Computed values

Q: What does r2SCAN+SOC give for a (112̄0)-oriented surface of C₄Hf₂TaV in #166 (4.7 Å slab)?
A: The DOS within ~0.2 eV of E_F is 0.458 states/eV per atom.

Task: estimate the DFT (LDA) result for a (101̄0)-oriented surface of Ag₃In in #194 (10.2 Å slab) (remark: doubtful).
Answer: DOS within ~0.2 eV of E_F 0.321 states/eV per atom

Task: estimate the HSEsol result for a (001)-oriented surface of AuZr₈ in #139 (6.3 Å slab) (remark: doubtful).
Answer: DOS within ~0.2 eV of E_F 0.976 states/eV per atom

Q: What does optB88-vdW give for the (010) surface of Mg2Pd3Zn4 in C2/m (7.8 Å film)?
A: The DOS within ~0.2 eV of E_F is 0.322 states/eV per atom.

Q: What does SCAN+rVV10 give for GePt₈ in #139?
A: The DOS within ~0.2 eV of E_F is 0.943 states/eV per atom.

Task: estimate the DFT-r2SCAN result for the (001) surface of Rb in I4/mmm (10.7 Å film) (remark: doubtful).
Answer: DOS within ~0.2 eV of E_F 1.102 states/eV per atom

Q: What does vdW-DF3-opt1 give for a (101̄0)-oriented surface of Nb in #194 (4.7 Å slab)?
A: The DOS within ~0.2 eV of E_F is 1.771 states/eV per atom.

Task: estimate the HISS result for the (100) surface of Co2Ge in Pnma (7.4 Å film).
Answer: DOS within ~0.2 eV of E_F 0.192 states/eV per atom, spin polarisation near the Fermi level 42.85 % and highest spin moment of any atom 1.969 μ_B

Task: estimate the N12 result for CaIn₄MgNi₂ in #38.
Answer: DOS within ~0.2 eV of E_F 0.424 states/eV per atom

Q: What does DFT-HSE06 give for a (110)-oriented surface of Ge₃MoPt₂ in #26 (10.1 Å slab)?
A: The DOS within ~0.2 eV of E_F is 0.290 states/eV per atom.

Task: estimate the DFT-r2SCAN result for a (100)-oriented surface of AuBi₂In₈ in #12 (8.5 Å slab).
Answer: DOS within ~0.2 eV of E_F 0.485 states/eV per atom

Q: What does DFT (LDA) give for NiSiZr in #186?
A: The DOS within ~0.2 eV of E_F is 0.263 states/eV per atom.

Task: estimate the SOGGA result for AsB₂Nb₄Sn in #187.
Answer: DOS within ~0.2 eV of E_F 0.405 states/eV per atom

Task: estimate the DFT (LDA) result for the (100) surface of NbNiAl2 in I-4m2 (7.5 Å film).
Answer: DOS within ~0.2 eV of E_F 0.894 states/eV per atom

Task: estimate the DFT-HSE06 result for a (001)-oriented surface of Ga₃La in #12 (6.9 Å slab).
Answer: DOS within ~0.2 eV of E_F 0.550 states/eV per atom

Task: estimate the DFT-PBEsol result for CuSbYb in #186 (remark: doubtful).
Answer: DOS within ~0.2 eV of E_F 1.590 states/eV per atom

Q: What does vdW-DF give for a (001)-oriented surface of BaGeIr in #198 (10.1 Å slab)?
A: The DOS within ~0.2 eV of E_F is 0.451 states/eV per atom.

Task: estimate the WC result for the (110) surface of Mg2Rh in Cmcm (12.4 Å film).
Answer: DOS within ~0.2 eV of E_F 0.389 states/eV per atom

Task: estimate the rVV10 result for AgBrCl in #8.
Answer: DOS within ~0.2 eV of E_F 0.711 states/eV per atom, average electron speed at the Fermi level 3.251 10⁵ m/s, polycrystalline shear modulus in the Voigt-Reuss-Hill approximation 8.18 GPa, Hill-averaged Young's modulus 22.18 GPa and Poisson's ratio (Hill) 0.355

Task: estimate the DFT-r2SCAN result for a (100)-oriented surface of NpPd₂Si₂ in #139 (6.0 Å slab) (remark: not the ground state).
Answer: DOS within ~0.2 eV of E_F 0.614 states/eV per atom, spin polarisation near the Fermi level 9.60 % and highest spin moment of any atom 4.086 μ_B

Task: estimate the DFT-PBEsol result for a (10-10) film of CoSn (about 10 Å thick, with Pb for the outermost Sn).
Answer: DOS within ~0.2 eV of E_F 1.162 states/eV per atom, spin polarisation near the Fermi level -15.29 % and highest spin moment of any atom 0.490 μ_B

Q: What does WC give for a (110)-oriented surface of ordered Hf₀.₅Zr₀.₅Ag in #99 (12.1 Å slab)?
A: The DOS within ~0.2 eV of E_F is 0.701 states/eV per atom.

Task: estimate the DFT-r2SCAN result for a (100)-oriented surface of IrNi in #141 (7.3 Å slab).
Answer: DOS within ~0.2 eV of E_F 1.403 states/eV per atom

Q: What does r2SCAN+SOC give for the (110) surface of ZnSnBi2 in I-42d (6.9 Å film)?
A: The DOS within ~0.2 eV of E_F is 0.241 states/eV per atom.

Task: estimate the HISS result for a (100)-oriented surface of La₂PdRh₂ in #127 (3.7 Å slab).
Answer: DOS within ~0.2 eV of E_F 0.474 states/eV per atom

Q: What does DFT-PBEsol give for a (001)-oriented surface of Ni₃Si₄ in #12 (13.5 Å slab)?
A: The DOS within ~0.2 eV of E_F is 0.326 states/eV per atom.

Task: estimate the DFT-HSE06 result for In₂Se in #12.
Answer: DOS within ~0.2 eV of E_F 0.130 states/eV per atom

Task: estimate the DFT-PBEsol result for a (100)-oriented surface of Nb₂Si₂Ta in #127 (10.0 Å slab).
Answer: DOS within ~0.2 eV of E_F 0.603 states/eV per atom

Q: What does r2SCAN+SOC give for Ag₄AlAu in #65?
A: The DOS within ~0.2 eV of E_F is 0.265 states/eV per atom.

Task: estimate the DFT (LDA) result for a (101̄0)-oriented surface of Au₂Mg₄Ni in #166 (3.9 Å slab).
Answer: DOS within ~0.2 eV of E_F 0.459 states/eV per atom

Q: What does DFT-PBEsol give for BaCaCu₂Si₂ in #164?
A: The DOS within ~0.2 eV of E_F is 0.696 states/eV per atom, the polycrystalline shear modulus in the Voigt-Reuss-Hill approximation is 28.89 GPa, the Hill-averaged Young's modulus is 74.95 GPa, the elastic stiffness constant C11 is 113.1 GPa, the elastic stiffness constant C12 is 58.39 GPa and the elastic stiffness constant C13 is 40.00 GPa.

Q: What does DFT-PBEsol give for BaBi₂Mn₂ in #139 (remark: not the ground state)?
A: The DOS within ~0.2 eV of E_F is 0.941 states/eV per atom, the spin polarisation near the Fermi level is -46.68 % and the highest spin moment of any atom is 3.814 μ_B.
As measured, it has an ordered moment of 3.83 μB (ThCr2Si2-type, single crystal, for Mn, 4 K, single-crystal neutron diffraction).